Simulation summary

Sc15OsMo8O48 (Fmm2)
functional: r2SCANh
calculated energy gap: 0.82 eV

TbTcAl intermetallic (Imma)
functional: r2SCAN
remark: 4f levels left out
calculated energy gap: 0.00 eV

cubic perovskite LaGaO3
functional: HSE06
calculated energy gap: 4.73 eV
lab value: LaGaO3 (Pnma): band gap 4.4 eV

calcium copper antimonide CaCuSb (P63/mmc)
functional: HSE06
calculated energy gap: 0.29 eV

HgCdO2 (I-42d)
functional: HSE06
calculated energy gap: 0.00 eV

tin iridium selenide SnIrSe (P21/c)
functional: r2SCANh
calculated energy gap: 0.99 eV

terbium iridium germanide Tb2Ir2Ge (C2/c)
functional: r2SCAN
remark: 4f levels left out
calculated energy gap: 0.00 eV

SbAsSe3 (Pnma)
functional: r2SCAN
calculated energy gap: 0.69 eV

B1 PbTe, without spin polarization
functional: HSEsol
calculated energy gap: 1.02 eV
lab value: PbTe (Fm-3m): band gap 0.3 eV (298 K)

Ce7Ga intermetallic (Fm-3m)
functional: r2SCAN
calculated energy gap: 0.00 eV

Mg2CdZn2Te5 (I-4m2), start: r²SCAN
functional: GW (G₀W₀@r2SCAN)
calculated energy gap: 2.70 eV

samarium gallium telluride SmGaTe2 (P21/m)
functional: HSE06
remark: 4f levels left out
calculated energy gap: 1.28 eV